DFT results

According to DFT-PBEsol, GeSe2O6 (space group P21/c) (-0.5% biaxial strain in the (100) plane) (remark: without LO-TO splitting) has a highest Γ-point phonon frequency of 811 1/cm. At the MEAM (force field) level, MnFeCo$_2$Ni$_8$ (space group No. 42) shows a volume of 11.2 A^3/atom. According to DFT-r2SCAN, Sc$_{10}$CuAu (space group No. 139) has a mass per unit volume of 4.262 g/cm³, a mean distance to the closest neighbouring atom of 3.082 Å and a d$_{avg}$ (Sc site to first-shell neighbours) of 3.249 Å. According to DFT-r2SCAN, CsClF$_6$ (space group No. 148) has a lowest ω$_{opt}$(Γ) (< 0 if imaginary) of 65.97 1/cm, an average ε$_∞$ of 2.420, an isotropically averaged refractive index n(λ → ∞) of 1.556 and a n$_e$ − n$_o$ of 0.016. According to DFT-PBEsol, Be$_3$CdTe$_4$ (space group No. 215) (remark: without LO-TO splitting) has a highest Γ-point phonon frequency of 477 1/cm. At the RS-DDH level, epsilon-InSe (uniaxial [11-20] strain of +1.5%) shows a computed lowest direct band-gap energy E$_{dir}$ of 1.089 eV. As measured, unstrained InSe (P-6m2) has a band gap of 1.31 eV (4 K, near-band-edge photoluminescence peak). At the DFT-PBEsol level, MgGeN$_2$ (space group No. 166) (+3% equibiaxial strain in (10-10), other strain components zero) shows a strain energy E$_s$ of 24.01 meV/atom and an average in-plane stress (σ$_{xx}$ + σ$_{yy}$)/2 (tensile > 0) of 12.70 GPa. At the rVV10 level, InAlO3 (space group Cmc21) shows a computed VBM–CBM gap of 2.00 eV.